Calculated properties

With r²SCAN, we obtain for Ba1 Cu1 Ir1 Ni1 (#160) a computed energy gap of 0.00 eV.
With r2SCAN+rVV10, we obtain for S4 Te2 Zr3 (#164) (under 1.5 GPa) a volume change of -4.253 %.
With GGA-PBEsol, we obtain for O8 Sn1 Ti3 (#215) (with the lattice vectors of Zr3SnO8) a computed smallest direct gap of 1.941 eV.
With MACE-MPA-0 (machine-learned potential), we obtain for Ag2 Li2 P2 Sr1 (#166) a mean atomic volume of 18.9 Å^3/atom.
With HSE12s, we obtain for Au1 Ga6 La1 (#123) (under 5 GPa) a lowest zone-center optical phonon frequency (negative if imaginary) of 46.42 1/cm.
With GGA-PBEsol, we obtain for Ru1 Sn2 (#140) a mean atomic volume of 19.2 Å^3/atom. In the lab, it shows a volume of 19.37 Å³/atom (diffraction).
With LDA, we obtain for Cs2Cd2SSe2 (C2/m) a lowest zone-center optical phonon frequency (negative if imaginary) of 22.43 1/cm.
Calculations on NaIn2I2Cl (C2/c) with HSE yield a computed energy gap of 2.04 eV.